Benchmark for OsO2F3 (P21/c)

Volume: calculated: r2SCAN+rVV10 12.93 Å³/atom | measured: 13.59 Å³/atom (133 K, diffraction)